Simulation summary

orthorhombic Rb$_2$CuBi (space group No. 63) by DD-r²SCANH+SOC -> calculated electronic band gap 1.49 eV
trigonal SrLaAu$_2$Ga$_2$ (space group No. 164) by DFT-r2SCAN -> mean density of states in a window of roughly ±0.2 eV centred on E$_F$ 0.774 states/eV per atom
trigonal CaSn$_2$ (space group No. 164), uniaxial ε_[11-20] = +4.5%, ε$_⊥$ = 0 by LAK -> uniaxial stress (+ tensile, − compressive) 2.269 GPa
monoclinic Ta$_9$Sn$_2$Pb (space group No. 12), under biaxial strain of -3.6% in the (100) plane, other dimensions fixed by PET-OMAD-S (machine-learned potential) (remark: without LO-TO splitting) -> highest phonon wavenumber at q = 0 (without LO–TO splitting) 242 cm⁻¹
tetragonal Rh$_5$Au$_4$ (space group No. 139) by SCAN (remark: doubtful: it includes the strain energy of another functional's geometry) -> ΔE$_f$ 0.18 eV per atom
monoclinic NaLa$_2$CsTe$_4$ (space group No. 10), cell parameters taken from NaLa$_2$TlTe$_4$ by DFT-HSE06 -> mean NN distance 3.241 Å, mean Cs-site bond distance (CN = 6) 3.510 Å
rhombohedral Zn$_2$Cu$_3$Ge (space group No. 166) by DFT-PBEsol (remark: without LO-TO splitting) -> highest phonon wavenumber at q = 0 (without LO–TO splitting) 367 cm⁻¹
V4GeSn3 (space group P-43m) by DFT-PBEsol (remark: not the ground state) -> ΔE$_f$ 1.28 eV per atom
rhombohedral TaW$_2$N$_3$ (space group No. 155) by MS-B86bl -> calculated electronic band gap 0.00 eV
rhombohedral Pb$_3$Bi$_2$Te$_6$ (space group No. 166) by DD-r²SCANH+SOC (remark: doubtful: the gap is so narrow that the bands may be crossed or inverted) -> calculated electronic band gap 0.03 eV
orthorhombic LaPt$_2$Ag$_2$ (space group No. 69) by DFT-r2SCAN -> atomic volume 20.9 Å3/atom
tetragonal Li$_2$AgAsS$_4$ (space group No. 121) by PET-OMat-S (machine-learned potential) -> atomic volume 21.3 Å3/atom
cubic Cs$_2$PdF$_6$ (space group No. 225) by MACE-MPA-0 (machine-learned potential) -> atomic volume 22.9 Å3/atom; vs measured: volume 20.25 Å³/atom (diffraction)
orthorhombic La$_2$OTe$_2$ (space group No. 72) by r²SCAN+D3(BJ) -> calculated electronic band gap 0.63 eV
tetragonal Be$_2$SeTe (space group No. 122), (100) in-plane biaxial strain of +1.5% by B3PW91 -> calculated electronic band gap 3.31 eV
orthorhombic ScAl$_3$AsS$_3$ (space group No. 71) by DFT-HSE06 -> mean density of states in a window of roughly ±0.4 eV centred on E$_F$ 0.399 states/eV per atom, ω$_{max}$(Γ) of the simulation cell 312.1 cm⁻¹
Sc3CuO6 (space group P-1), +3% biaxial strain in the (010) plane by DFT (LDA) -> energy difference ΔE with respect to the unstrained lattice 20.12 meV per atom, ⟨σ$_∥$⟩ (tension positive) 9.888 GPa
orthorhombic CsRbAgSb (space group No. 40) by rSCAN -> calculated lowest direct band-gap energy E$_{dir}$ 1.516 eV
trigonal Zr$_4$Si$_2$CN (space group No. 164) by DFT-HSE06 -> mean density of states in a window of roughly ±0.2 eV centred on E$_F$ 0.303 states/eV per atom
orthorhombic Ca$_4$SiGeO$_8$ (space group No. 22) by DFT-PBEsol -> v$_t$ (polycrystal) 3.581 km/s, Debye temperature (elastic) 502.0 K
PbGe3C2 (space group P3m1), at 5 GPa by DFT-r2SCAN -> lowest ω$_{opt}$(Γ) (< 0 if imaginary) 61.18 cm⁻¹
tetragonal GaAl$_4$P$_5$ (space group No. 82), (110) in-plane biaxial strain of +0.5% by GFN1-xTB (tight binding) -> energy difference ΔE with respect to the unstrained lattice 0.394 meV per atom, ⟨σ$_∥$⟩ (tension positive) 0.576 GPa
Cd2Hg3STe4 (space group Cm), -0.8% uniaxial strain along [010] by DFT-PBEsol -> atomic volume 32.2 Å3/atom
rhombohedral Ni$_4$Cu$_3$ (space group No. 146), cell parameters taken from Pt$_4$Cu$_3$ by rMS-RPBEl -> mean density of states in a window of roughly ±0.2 eV centred on E$_F$ 0.873 states/eV per atom, near-E$_F$ spin polarization -54.76 %, largest local spin magnetic moment μ$_{spin}$ 0.663 μB
cubic MgZrCo$_4$ (space group No. 216) by DFT-HSE06 (remark: doubtful: the run may have ended in a false, metastable or unconverged electronic or spin state) -> lowest ω$_{opt}$(Γ) (< 0 if imaginary) -491.3 cm⁻¹
W2IrPt (space group I4/mmm) by vdW-DF-cx -> mean density of states in a window of roughly ±0.2 eV centred on E$_F$ 0.597 states/eV per atom, average v$_F$ 5.167 10⁵ m/s
trigonal NbHfC (space group No. 156) by DFT-r2SCAN -> calculated density 10.41 g cm⁻³, mean NN distance 2.231 Å, cell parameter a 3.190 Å, cell length c 5.128 Å, mean Hf-site bond distance (CN = 3) 2.276 Å
BaSr3Ni4Si4 (space group I4mm), +0.75% biaxial strain in the (100) plane by r²SCAN+SOC -> mean density of states in a window of roughly ±0.4 eV centred on E$_F$ 0.653 states/eV per atom, energy difference ΔE with respect to the unstrained lattice 0.512 meV per atom, ⟨σ$_∥$⟩ (tension positive) 0.454 GPa
tetragonal BaCaW$_2$O$_8$ (space group No. 82) by DFT-HSE06 (remark: doubtful: it includes the strain energy of another functional's geometry) -> E$_{mix}$ (ref. BaWO$_4$ and CaWO$_4$, both I41/a) 33.37 meV per atom
monoclinic Be$_3$ZnSeTe$_3$ (space group No. 6) by PET-OMAD-S (machine-learned potential) -> atomic volume 22.2 Å3/atom
hexagonal SrAgP (space group No. 194) by optB88-vdW -> atomic volume 23.7 Å3/atom; vs measured: volume 23.09 Å³/atom (diffraction)
rhombohedral Hf$_2$ZnN (space group No. 166) by DFT-r2SCAN -> bulk modulus B$_0$ 153 GPa